Calculated properties

Nd3NiGaS7 (P6_3, No. 173) / PBE / lattice constant a 9.864 Å / lattice constant c 6.241 Å [observed: a = 9.809 Å (powder XRD)]
FeCoB2 (P2_1/m, No. 11), -3% biaxial strain in the (100) plane / PBEsol / lattice constant a 4.042 Å / lattice constant b 2.912 Å / lattice constant c 5.026 Å / density 7.657 g/cm³ / mean distance to the nearest neighbour 1.924 Å / shortest distance from Co to its first shell of neighbours 2.049 Å
ZrPt3Se5Te3 (P3m1, No. 156) / rev-vdW-DF2 / lattice constant a 3.881 Å / lattice constant c 21.81 Å / density 8.486 g/cm³ / mean distance to the nearest neighbour 2.643 Å
beta-Mn3Al9Si / PBE / lattice constant a 7.476 Å / lattice constant c 7.648 Å [observed: a = 7.513, c = 7.745 Å]
MgBi2SnO6 (Cm, No. 8), at 2.5 GPa / PBE / lattice constant a 5.945 Å / lattice constant b 5.768 Å / lattice constant c 8.169 Å / density 7.793 g/cm³ / mean distance to the nearest neighbour 2.039 Å / shortest distance from Bi to its first shell of neighbours 2.148 Å
TaNbS5 (Amm2, No. 38), at 1.5 GPa / PBE / lattice constant a 4.745 Å / lattice constant b 4.885 Å / lattice constant c 14.63 Å / density 4.252 g/cm³ / mean distance to the nearest neighbour 2.380 Å / shortest distance from S to its first shell of neighbours 2.337 Å
L10 FePt (P4/mmm) / PBEsol / lattice constant a 2.689 Å / lattice constant c 3.731 Å / density 15.45 g/cm³ / mean distance to the nearest neighbour 2.663 Å [observed: a = 2.719, c = 3.722 Å (CuAu type (L1_0), primitive tetragonal cell, c/a = 1.369); FePt (tetraferroplatinum, P4/mmm): density 15.07 g/cm³]
W2MoSi6 (C2/m, No. 12) / r2SCAN / lattice constant a 8.443 Å / lattice constant b 3.207 Å / lattice constant c 9.631 Å / density 8.706 g/cm³ / mean distance to the nearest neighbour 2.587 Å / β of the conventional cell 112.3 °